1. AuCu11Sr3CsO16(20-1) surface (C2/m): DFT-r2SCAN (remark: may be polar) surface energy γ 0.5 J/m^2
2. Li6MgHf2Zr2N8 (R-3m): DFT-r2SCAN shear elastic modulus 127 GPa, elastic modulus (E) 298 GPa
3. TeO2 (Ia-3): DFT-HSE06 calculated direct band gap 2.58 eV, calculated band gap with SOC 2.12 eV; vs experiment: TeO2 (P41212): optical gap = 3.69 eV (from a Tauc plot for an indirect gap, at room temperature, by diffuse reflectance, on a powder); TeO2 (alpha-TeO2 (paratellurite), P41212): smallest direct gap = 3.79 eV (powder, diffuse reflectance spectroscopy)
4. Cu3Sc5In2S10 (copper scandium indium sulfide) (P2/m): r²SCAN+rVV10 net spin moment 0.0 Bohr magnetons per atom